{"formula": "UAgSb₂ (uranium silver antimonide)", "sg": "P4/nmm, #129", "xc": "PBEsol", "mass density [g/cm³]": 10.61, "average nearest-neighbor distance [Å]": 2.976, "unit-cell parameter a [Å]": 4.295, "length of lattice vector c [Å]": 9.999, "⟨d⟩ from the Ag site to its 4 NNs [Å]": 2.873}
{"formula": "VW₂S₃Se₃", "sg": "Cm, #8", "xc": "rev-vdW-DF2", "mass density [g/cm³]": 7.302, "average nearest-neighbor distance [Å]": 2.427, "unit-cell parameter a [Å]": 15.49, "unit-cell edge length b [Å]": 3.245, "length of lattice vector c [Å]": 7.347, "conventional unit cell angle β [deg]": 112.2}
{"formula": "In₂B₂N₃As", "sg": "P3m1, #156", "xc": "r²SCAN+rVV10", "mass density [g/cm³]": 5.754, "average nearest-neighbor distance [Å]": 1.877, "unit-cell parameter a [Å]": 2.722, "length of lattice vector c [Å]": 16.56, "mean distance between the N site and its first-shell neighbors [Å]": 1.594}
{"formula": "TaRuN (tantalum ruthenium nitride)", "sg": "P4/nmm, #129", "xc": "r²SCAN", "mass density [g/cm³]": 13.66, "average nearest-neighbor distance [Å]": 2.138, "unit-cell parameter a [Å]": 3.010, "length of lattice vector c [Å]": 7.945, "mean distance between the Ru site and its first-shell neighbors [Å]": 2.125}
{"formula": "BaC₄O₄", "sg": "I4₁/amd, #141", "xc": "HSE06", "mass density [g/cm³]": 2.678, "average nearest-neighbor distance [Å]": 1.407, "unit-cell parameter a [Å]": 7.634, "length of lattice vector c [Å]": 10.61, "⟨d⟩ from the Ba site to its 4 NNs [Å]": 2.705}
{"formula": "NbV4Rh", "sg": "F-43m", "xc": "r²SCAN", "mass density [g/cm³]": 7.775, "average nearest-neighbor distance [Å]": 2.608, "unit-cell parameter a [Å]": 6.989, "⟨d⟩ from the Rh site to its 16 NNs [Å]": 2.930}
{"formula": "Ba3CaPb2O9", "sg": "P-3m1", "xc": "r²SCAN", "mass density [g/cm³]": 6.896, "average nearest-neighbor distance [Å]": 2.312, "unit-cell parameter a [Å]": 6.106, "length of lattice vector c [Å]": 7.536, "⟨d⟩ from the Pb site to its 6 NNs [Å]": 2.131}
{"formula": "Sn-Cu-In compound Sn₂CuIn₂", "sg": "C2/m, #12", "xc": "PBEsol", "mass density [g/cm³]": 7.698, "average nearest-neighbor distance [Å]": 2.825, "unit-cell parameter a [Å]": 4.401, "unit-cell edge length b [Å]": 4.377, "length of lattice vector c [Å]": 11.89, "conventional unit cell angle β [deg]": 91.48}
{"formula": "CoNi4", "sg": "Immm", "xc": "r²SCAN", "mass density [g/cm³]": 9.248, "average nearest-neighbor distance [Å]": 2.441, "unit-cell parameter a [Å]": 2.445, "unit-cell edge length b [Å]": 3.523, "length of lattice vector c [Å]": 12.24, "⟨d⟩ from the Co site to its 12 NNs [Å]": 2.460}
{"formula": "AlNaSiSe₄", "sg": "I4̄, #82", "xc": "HSE06", "mass density [g/cm³]": 3.395, "average nearest-neighbor distance [Å]": 2.380, "unit-cell parameter a [Å]": 6.457, "length of lattice vector c [Å]": 9.243, "⟨d⟩ from the Se site to its 2 NNs [Å]": 2.338}
{"formula": "MnGeSe₄", "sg": "C2/m, #12", "xc": "r²SCAN+rVV10", "mass density [g/cm³]": 5.613, "average nearest-neighbor distance [Å]": 2.495, "unit-cell parameter a [Å]": 13.22, "unit-cell edge length b [Å]": 3.575, "length of lattice vector c [Å]": 6.249, "conventional unit cell angle β [deg]": 117.3}
{"formula": "Mo-Ni-Ag-Al compound MoNiAg₂Al₆", "sg": "Amm2, #38", "xc": "r²SCAN", "mass density [g/cm³]": 5.930, "average nearest-neighbor distance [Å]": 2.590, "unit-cell parameter a [Å]": 4.481, "unit-cell edge length b [Å]": 4.450, "length of lattice vector c [Å]": 14.95, "⟨d⟩ from the Mo site to its 14 NNs [Å]": 2.866}
{"formula": "Hf3Sc3Ru4Ir2", "sg": "P4/mmm", "xc": "r²SCAN", "mass density [g/cm³]": 12.12, "average nearest-neighbor distance [Å]": 2.771, "unit-cell parameter a [Å]": 4.550, "length of lattice vector c [Å]": 9.661, "⟨d⟩ from the Sc site to its 8 NNs [Å]": 2.787}
{"formula": "cubic perovskite SrLiH₃", "xc": "PBEsol", "mass density [g/cm³]": 3.067, "average nearest-neighbor distance [Å]": 2.032, "unit-cell parameter a [Å]": 3.752, "⟨d⟩ from the Sr site to its 12 NNs [Å]": 2.653, "experiment": "density = 2.877 g/cm³ (perovskite, X-ray powder diffraction), a = 3.833 Å"}
{"formula": "Fe₅Ge (iron germanide)", "sg": "P3̄m1, #164", "xc": "PBEsol", "mass density [g/cm³]": 8.748, "average nearest-neighbor distance [Å]": 2.410, "unit-cell parameter a [Å]": 3.977, "length of lattice vector c [Å]": 4.877, "⟨d⟩ from the Ge site to its 14 NNs [Å]": 2.604}
{"formula": "PdV2AsTe", "sg": "P21/m", "xc": "r²SCAN", "mass density [g/cm³]": 7.471, "average nearest-neighbor distance [Å]": 2.518, "unit-cell parameter a [Å]": 6.323, "unit-cell edge length b [Å]": 3.781, "length of lattice vector c [Å]": 7.643, "conventional unit cell angle β [deg]": 91.94}
{"formula": "Mn₂Se₃ (manganese selenide)", "sg": "P2₁/m, #11", "xc": "r²SCAN", "mass density [g/cm³]": 5.400, "average nearest-neighbor distance [Å]": 2.538, "unit-cell parameter a [Å]": 6.473, "unit-cell edge length b [Å]": 3.734, "length of lattice vector c [Å]": 9.046, "conventional unit cell angle β [deg]": 102.7}
{"formula": "GaAlSSe₂", "sg": "Cm, #8", "case": "Cm ordering, 57% unlike pairs", "xc": "HSE06", "mass density [g/cm³]": 3.887, "average nearest-neighbor distance [Å]": 2.289, "unit-cell parameter a [Å]": 6.787, "unit-cell edge length b [Å]": 11.41, "length of lattice vector c [Å]": 6.786, "conventional unit cell angle β [deg]": 111.2}
{"formula": "Zn₂Hg₄SnCdTe₈", "sg": "Cm, #8", "xc": "r²SCAN", "mass density [g/cm³]": 6.782, "average nearest-neighbor distance [Å]": 2.775, "unit-cell parameter a [Å]": 30.92, "unit-cell edge length b [Å]": 4.532, "length of lattice vector c [Å]": 7.709, "conventional unit cell angle β [deg]": 97.92}
{"formula": "Mg2Si2SbPAs2", "sg": "C2", "xc": "r²SCAN", "mass density [g/cm³]": 3.493, "average nearest-neighbor distance [Å]": 2.394, "unit-cell parameter a [Å]": 12.19, "unit-cell edge length b [Å]": 5.972, "length of lattice vector c [Å]": 6.008, "conventional unit cell angle β [deg]": 117.7}
{"formula": "RbIrF₆ (rubidium iridium fluoride)", "sg": "R3̄m, #166", "xc": "r²SCAN", "mass density [g/cm³]": 5.021, "average nearest-neighbor distance [Å]": 2.029, "unit-cell parameter a [Å]": 7.742, "length of lattice vector c [Å]": 7.486, "⟨d⟩ from the Rb site to its 12 NNs [Å]": 2.994}
{"formula": "BaTiAs₂ (barium titanium arsenide)", "sg": "P6₃/mmc, #194", "xc": "r²SCAN", "mass density [g/cm³]": 5.638, "average nearest-neighbor distance [Å]": 2.801, "unit-cell parameter a [Å]": 3.965, "length of lattice vector c [Å]": 14.49, "⟨d⟩ from the Ti site to its 6 NNs [Å]": 2.661}
{"formula": "Mg-Hf-Au-Ga compound Mg₂HfAu₂Ga₂", "sg": "R3̄m, #166", "xc": "r²SCAN", "mass density [g/cm³]": 9.749, "average nearest-neighbor distance [Å]": 2.681, "unit-cell parameter a [Å]": 4.365, "length of lattice vector c [Å]": 23.55, "⟨d⟩ from the Hf site to its 14 NNs [Å]": 3.026}
{"formula": "GeSn₆C", "sg": "Amm2, #38", "xc": "r²SCAN", "mass density [g/cm³]": 5.837, "average nearest-neighbor distance [Å]": 2.500, "unit-cell parameter a [Å]": 4.273, "unit-cell edge length b [Å]": 8.585, "length of lattice vector c [Å]": 12.36, "mean distance between the Sn site and its first-shell neighbors [Å]": 2.658}